Calculations on rhombohedral K$_{5}$BiWO$_{4}$ (R$\bar{3}$m) with a learned potential, on a structure that the potential relaxed and DFT didn't yield a volume after relaxation with a machine-learning interatomic potential instead of DFT of 25.81 Å³ per atom, a ΔE$_{f}$ with both energy and relaxation from an ML potential instead of DFT of -1.632 eV/atom and a MLIP energy above competing phases (MLIP-relaxed structure, no DFT relaxation) of 23 meV/atom.
With r²SCAN+rVV10, we obtain for KInBr4 (Pnna) a calculated Kane energy parameter of the lowest vertical band-to-band transition of 2.23 eV.
In experiments on CuNb3O8 (P21/c), the smallest direct gap is 1.45 eV (powder, optical absorption edge). Calculations on monoclinic CuNb$_{3}$O$_{8}$ (P2$_{1}$/c) with HSE yield a calculated lowest direct bandgap of 1.84 eV.
With HSE, we obtain for trigonal indium(I) oxide (P$\bar{3}$m1) a total magnetic moment per atom of 0.00 μ_B/atom.
With r²SCAN, we obtain for orthorhombic Ca$_{2}$Hg (Pnma) a spectral bandwidth of optical hyperbolicity of 0.00 eV, a metric chroma (C*) of 1, a CIELAB lightness of 85, a redness (a*) of -1, a CIELAB b* of 0.00 and a minimum plasma energy over polarizations of 2.22 eV.
Calculations on orthorhombic CdZn$_{3}$O$_{4}$ (Pmn2$_{1}$) with r²SCAN+rVV10 yield a volume of 12.7 Å³ per atom.
Calculations on tetragonal HgBeGeSe$_{4}$ (I$\bar{4}$) with strained cells' stresses (r²SCAN+rVV10) yield a longitudinal modulus used as AMSET input of 79 GPa.
Calculations on orthorhombic ScIrGe (Ima2) with r²SCAN, from the Fermi surface yield an average plasma frequency of 3.11 eV.
With r²SCAN+rVV10, we obtain for orthorhombic CsAgBr$_{2}$ (Cmcm) a formation enthalpy of -1.25 eV/atom.
Calculations on orthorhombic Sr$_{2}$Pd$_{2}$Al (Fdd2) with r²SCAN, for the best-conducting or the mean polarisation yield a lowest plasmon energy for the most conductive or the average polarisation of 7.34 eV.
As measured, LaB2C2 (P4/mbm) has a volume of 11.55 Å³/atom (diffraction). With PBEsol, at 300 K with vibrations, we obtain for LaB2C2 (P4/mbm) a mean atomic volume at room temperature from the PBEsol functional with lattice vibrations of 11.45 Å³ per atom.
Calculations on monoclinic CsGaH$_{3}$ (C2/m) with r²SCAN+rVV10 yield a formation enthalpy of -0.29 eV/atom.
With r²SCAN+rVV10, we obtain for orthorhombic Zr$_{5}$Os (Pmmn) a formation enthalpy of -0.17 eV/atom.
With vdW-DF3-opt2, we obtain for trigonal K$_{2}$Ag$_{3}$Cl (P321) a volume of 30.7 Å³ per atom.
With r²SCAN, we obtain for RaWO4 (I41/amd) a calculated energy gap of 5.09 eV.
Calculations on trigonal Ni$_{3}$Bi$_{5}$S$_{2}$ (P$\bar{3}$m1) with r²SCAN, from the Fermi surface yield an average plasma frequency of 3.85 eV.
Calculations on monoclinic CsAg$_{3}$Te$_{2}$ (C2/m) with r²SCAN yield a formation enthalpy of -0.49 eV/atom.
Experiment gives HfS3 (monoclinic ZrSe3-type, P21/m) a smallest direct gap of 2.3 eV (nanostructure, UV-vis-NIR absorption). With HSE, we obtain for monoclinic hafnium trisulphide (P2$_{1}$/m) a calculated lowest direct bandgap of 2.02 eV.
With r²SCAN+rVV10, we obtain for tetragonal AgAl$_{2}$PSe$_{2}$ (I$\bar{4}$m2) a mass density of 4.23 g/cm^3, a ΔE vs. competing phases of 23 meV/atom and an E$_{coh}$ per atom of 3.96 eV/atom.
In the lab, PtP2 (pyrite, Pa-3) shows a density of 9.25 g/cm³. With r²SCAN, we obtain for orthorhombic platinum diphosphide (Pnnm) a mass density of 8.86 g/cm^3 and an E$_{coh}$ per atom of 4.90 eV/atom.
With r²SCAN+rVV10, we obtain for monoclinic CsAg$_{2}$PS$_{4}$ (C2) a calculated energy gap of 2.04 eV.
With r²SCAN+rVV10, we obtain for rhombohedral RbCa$_{4}$P$_{3}$ (R$\bar{3}$m) a total magnetic moment per atom of 0.00 μ_B/atom.
Experimentally, CdIn2S4 (Fd-3m) has a bulk modulus of 78 GPa (powder, high-pressure X-ray diffraction). With PET-OMAD, Reuss's bound at 300 K (on a structure that the potential relaxed and DFT didn't), we obtain for CdIn2S4 (I-4) a Reuss bulk modulus at room temperature from a machine-learning interatomic potential of 28 GPa.
With r²SCAN, we obtain for trigonal ZrNiP$_{8}$ (P$\bar{3}$1c) a spectral bandwidth of optical hyperbolicity of 0.00 eV, a metric chroma (C*) of 5, a CIELAB lightness of 71, a redness (a*) of -5, a CIELAB b* of -2 and a flat-surface solar absorptance of 46 %.